Computed values

1. AuCa₂O₂Cl in R3̄m, No. 166, under biaxial strain of +1% in the (0001) plane: DFT-HSE06 lattice parameter a 3.801 Å, length of lattice vector c 27.79 Å, calculated density 4.937 g/cm³, mean nearest-neighbour distance 2.261 Å, minimum first-shell distance around Ca 2.265 Å, longest Ca–X distance (X = first-shell neighbor) 2.265 Å
2. wolframite-type WMgO₄ in P2/c, No. 13, ε_[100] = -0.75%, uniaxial: DFT-PBEsol longest W–X distance (X = first-shell neighbor) 2.121 Å, average strain perpendicular to the loading direction 0.228 %
3. VMo₃S₈ in P6̄m2, No. 187, under biaxial strain of -1.5% in the (0001) plane: rev-vdW-DF2 density of states within about 0.4 eV of the Fermi energy 0.200 states/eV per atom, spin polarisation in the vicinity of the Fermi level -7.24 %, highest spin moment of any atom 0.527 Bohr magnetons, total energy per atom referenced to zero strain 6.902 meV per atom, average in-plane stress (tensile positive) -4.089 GPa
4. PdO₂F in C222₁, No. 20, under biaxial strain of -3% in the (010) plane: DFT-r2SCAN longest O–X distance (X = first-shell neighbor) 1.320 Å, ε_⊥ (normal to the (010) plane) 1.636 %
5. AuAgAl₂O₄ in P6̄m2, No. 187: DFT-PBEsol electron band mass 0.54 m_e
6. L12 Rh₃Ti, under biaxial strain of +1.2% in the (110) plane: MACE-MPA-0 (machine-learned potential) volume 14.6 A^3/atom; vs observed: unstrained Rh3Ti (Pm-3m): volume = 13.96 Å³/atom (diffraction)
7. GaB4P5 in R3m: MS-B86bl computed band-gap energy 0.00 eV
8. FeSiO3 in Pmma: SOGGA magnetization M 0.80 μB per atom
9. Ga₄PdCo₂Ir in C2, No. 5: SevenNet-0 (machine-learned potential) volume 13.5 A^3/atom
10. Ni₇Co₃ in Amm2, No. 38, ε_[100] = +2%, uniaxial: DFT-r2SCAN density of states within about 0.2 eV of the Fermi energy 0.924 states/eV per atom, spin polarisation in the vicinity of the Fermi level -68.78 %, highest spin moment of any atom 1.957 Bohr magnetons
11. α-Pt₂Si, under biaxial strain of +3.6% in the (100) plane: DFT-r2SCAN density of states within about 0.2 eV of the Fermi energy 0.242 states/eV per atom, average Fermi velocity 11.50 10⁵ m/s, total energy per atom referenced to zero strain 25.59 meV per atom, average in-plane stress (tensile positive) 6.596 GPa
12. Co₃Ru₇ in P6̄m2, No. 187: PET-OMat-S (machine-learned potential) heat of formation 0.10 eV per atom
13. CoFe₂ in P3̄m1, No. 164, +2.4% (0001) biaxial strain, out-of-plane dimension fixed: PBEsol+SOC magnetization M 2.31 μB per atom
14. Zr₃Ba₄O₁₀ in I4/mmm, No. 139, P = 12 GPa: DFT-PBEsol (remark: doubtful) orientationally averaged effective hole mass (harmonic average) 1.655 m_e
15. SrCoCu4 in P-6m2: vdW-DF-cx magnetization M 0.14 μB per atom
16. Mn₂PdCoFe₄ in I4/mmm, No. 139: PET-OMat-S (machine-learned potential) bulk modulus B_0 104 GPa
17. CuO₂ in Cmcm, No. 63: DFT (LDA) volume 8.8 A^3/atom; vs observed: CuO2 (Fmmm): volume = 18.93 Å³/atom (diffraction)
18. Pb₃SeO₆ in R3̄, No. 148: WC volume 14.8 A^3/atom
19. ZnHgSSe in R3m, No. 160: PET-OMAD-S (machine-learned potential) bulk modulus B_0 59 GPa
20. In₂Cu₂Rh₄BC in I4/mmm, No. 139, shear strain of +6.75% between the [110] and [001] directions: DFT (LDA) density of states within about 0.2 eV of the Fermi energy 0.343 states/eV per atom
21. Au₂SbSe in R3̄m, No. 166: PET-MAD-S 1.6 (machine-learned potential) (remark: without LO-TO splitting) highest optical phonon frequency at Γ 144 cm^-1
22. MgGe₂ in R3̄m, No. 166: DFT (LDA) density of states within about 0.2 eV of the Fermi energy 0.261 states/eV per atom, average Fermi velocity 8.049 10⁵ m/s
23. IrGe4 in P3121, -4.5% biaxial strain in the (0001) plane: PET-OMat-S (machine-learned potential) volume 16.9 A^3/atom
24. Ba2Pt2Pd2Sb3 in I-4m2: DFT-r2SCAN calculated density 8.951 g/cm³, mean nearest-neighbour distance 2.850 Å, lattice parameter a 4.594 Å, length of lattice vector c 21.85 Å, mean first-shell distance at the Sb site 2.747 Å
25. Pu₂O₂S in P3̄m1, No. 164: HSE12s computed band-gap energy 0.82 eV
26. CrSbS₄, 2D sheet: DFT-PBEsol (remark: not the ground state) magnetization M 0.44 μB per atom
27. Nb2V3Mo in R-3m: DFT-r2SCAN density of states within about 0.2 eV of the Fermi energy 0.705 states/eV per atom
28. Al₃Ni in Pmmm, No. 47, +1.6% (001) biaxial strain, out-of-plane dimension fixed: DFT-PBEsol (remark: without LO-TO splitting) highest optical phonon frequency at Γ 368 cm^-1
29. NaO₂Br in C2/c, No. 15, in the unit cell of NaO₂Cl: DSH computed lowest direct bandgap 4.800 eV
30. MoPbSe₄ in P1̄, No. 2: DFT-r2SCAN (remark: without LO-TO splitting) highest optical phonon frequency at Γ 327 cm^-1
31. TiSc₂O₃ in P3̄m1, No. 164: MACE-MPA-0 (machine-learned potential) wavenumber of the lowest-lying optical phonon at the Brillouin zone centre (negative if imaginary) 133.1 cm^-1
32. ZnAg₄Sc₅ in P4/mmm, No. 123: DFT-r2SCAN bulk modulus B_0 87 GPa